Task: estimate the LDA result for the (110) surface of mercury zinc sulfide (HgZn2S3) in P21, no. 4 (slab thickness = 11.4 Å).
Answer: VBM depth below vacuum 5.98 eV

Task: estimate the r²SCAN+rVV10 result for rock-salt lithium iodide.
Answer: computed Eg 4.94 eV
In experiments on it, the band gap is 6.1 eV (rock salt, mostly low-temperature values).

Task: estimate the EV93 result for the (101) surface of gold gallium selenide (AuGaSe2) in P42/m, no. 84 (slab thickness = 4.4 Å).
Answer: computed Eg 2.14 eV

Q: What does r²SCAN+rVV10 give for the (11-20) surface of titanium palladium germanide (TiPdGe) in P63mc, no. 186 (slab thickness = 8.4 Å) (remark: doubtful: the average over energy may be far from the value at the Fermi level itself, and can even change the other way)?
A: The D(E) averaged from about 0.2 eV below to about 0.2 eV above EF is 0.621 states/eV per atom.

Q: What does MS-PBEl give for a neutral vacancy on the Te sublattice in silver bismuth telluride in R-3m, no. 166 (28-atom supercell, elemental reference states) (remark: doubtful: it includes the strain energy of another functional's geometry)?
A: The formation energy is 1.52 eV.

Q: What does HISS give for substitutional Cu on the Au site in Hf-Au-In compound HfAuIn in P-6m2, no. 187 (1 out of 12) (remark: doubtful)?
A: The D(E) averaged from about 0.4 eV below to about 0.4 eV above EF is 0.351 states/eV per atom.

Q: What does MACE-MPA-0+D3(BJ) (machine-learned potential) give for Cd3HgTe4 in Amm2?
A: The volume is 37.1 Å³/atom.

Task: estimate the optB88-vdW result for the Ru-Al-Ga compound Ru2Al3Ga in C2, no. 5 (remark: doubtful: it includes the strain energy of another functional's geometry).
Answer: energy relative to the composition-weighted average of RuAl2 and RuGa2 in their Fddd forms -4.037 meV atom⁻¹

Task: estimate the r²SCAN result for substitutional As on the P site in palladium tin phosphide (Pd2SnP) in Pnma, no. 62 (1 out of 8).
Answer: D(E) averaged from about 0.4 eV below to about 0.4 eV above EF 0.288 states/eV per atom

Q: What does r²SCAN+rVV10 give for hafnium nickel arsenide (HfNi2As2) in P-3m1, no. 164?
A: The computed Eg is 0.00 eV.

Task: estimate the HSE result for substitutional B on the C site in CGe6Si3 in I-4m2, no. 119 (1 out of 5).
Answer: D(E) averaged from about 0.4 eV below to about 0.4 eV above EF 0.092 states/eV per atom

Task: estimate the MACE-MPA-0 (machine-learned potential) result for zirconium tantalum carbide (Zr2Ta3C5) in I4/mmm, no. 139.
Answer: frequency of the lowest Γ-point optical mode (negative values denote imaginary frequencies) 94.95 cm⁻¹

Q: What does LDA+U give for SrCaCu2F8 in I-4?
A: The maximum site-projected spin moment is 0.777 μB.

Task: estimate the r²SCAN result for the (100) surface of Ba-Ag-Ga compound BaAgGa3 in I4mm, no. 107 (slab thickness = 9.0 Å).
Answer: workfunction 3.38 eV

Task: estimate the HSEsol result for the (010) surface of yttrium iridium silicide (YIrSi) in Pnma, no. 62 (slab thickness = 8.4 Å).
Answer: D(E) averaged from about 0.2 eV below to about 0.2 eV above EF 0.402 states/eV per atom

Task: estimate the r²SCAN+rVV10 result for substitutional Ta on the Co site in B2 cobalt aluminide (1 out of 16) (remark: doubtful: the cells may be in different spin or electronic states, so their differences needn't come from the stated change).
Answer: substitutional energy 2.63 eV

Task: estimate the v2-sregTM result for a neutral In-on-Cu antisite in copper indium chloride (CuInCl4) in I-4, no. 82 (supercell of 30 atoms).
Answer: computed max. energy gap near EF 1.523 eV and computed gap between the highest occupied and lowest unoccupied levels 1.523 eV

Q: What does r²SCAN+SOC give for W substituting for Ba in trigonal BaSi2 in P-3m1 (1 in 9)?
A: The D(E) averaged from about 0.4 eV below to about 0.4 eV above EF is 0.443 states/eV per atom.

Q: What does optB88-vdW give for substitutional Bi on the Sc site in rock-salt scandium monoselenide (1 out of 16)?
A: The D(E) averaged from about 0.4 eV below to about 0.4 eV above EF is 0.699 states/eV per atom.

Q: What does vdW-DF2 give for the (10-10) surface of yttrium zinc gallium germanide (Y3ZnGa3Ge2) in P-62m, no. 189 (slab thickness = 18.3 Å)?
A: The computed Eg is 0.00 eV.

Q: What does GGA-PBEsol give for the (10-10) surface of Pd-Au-Cu-In compound PdAu3Cu2In3 in P-62m, no. 189 (slab thickness = 13.2 Å)?
A: The E_surf is 1.09 J m-2.

Task: estimate the WC result for a C14 Laves phase ScTc2(10-10) slab in P63/mmc, no. 194 (slab thickness = 9.0 Å).
Answer: computed Eg 0.00 eV
In the lab, bulk ScTc2 (P63/mmc) shows a band gap of 0 eV (a metal, no gap).

Task: estimate the GGA-PBEsol result for a neutral vacancy on the Pt sublattice (6-fold site) in strontium platinum boride (SrPt4B) in P6/mmm, no. 191 (36-atom supercell, elemental reference states).
Answer: formation energy 0.84 eV

Q: What does HSE give for the (10-11) surface of Ti6Ni7 in R-3m (4.0 Å film)?
A: The workfunction is 4.01 eV.

Task: estimate the evGW@r²SCAN result for rock-salt lanthanum nitride in Fm-3m, no. 225.
Answer: computed Eg 0.42 eV

Task: estimate the HISS result for the (11-20) surface of CaZnAsH in R-3m (10.2 Å film).
Answer: computed Eg 2.11 eV

Task: estimate the HSE result for the (010) surface of Ni-In compound Ni7In3 in C2/m, no. 12 (slab thickness = 3.8 Å).
Answer: workfunction 4.38 eV

Task: estimate the HSE result for the (100) surface of sodium iron phosphide (NaFeP) in P4/nmm, no. 129 (slab thickness = 11.3 Å).
Answer: magnetic moment 0.99 μB per atom

Task: estimate the MS-B86bl result for silver ferrite in C2/c, no. 15.
Answer: magnetic moment 0.25 μB per atom

Task: estimate the SevenNet-0 (machine-learned potential) result for AgLaO8SSe in P3m1, no. 156.
Answer: highest phonon frequency at q = 0 for the cell used in the calculation 1057 cm⁻¹

Task: estimate the r²SCAN+rVV10 result for a neutral vacancy on the O sublattice (next to 2 Ti) in tetragonal perovskite BTO (30-atom supercell, elemental reference states) (remark: doubtful: it includes the strain energy of another functional's geometry).
Answer: formation energy 6.10 eV

Q: What does GGA-PBEsol give for a neutral Al-on-Ag antisite in Ti-Ag-Al compound Ti2AgAl3 in P3m1, no. 156 (supercell of 24 atoms)?
A: The D(E) averaged from about 0.4 eV below to about 0.4 eV above EF is 0.699 states/eV per atom.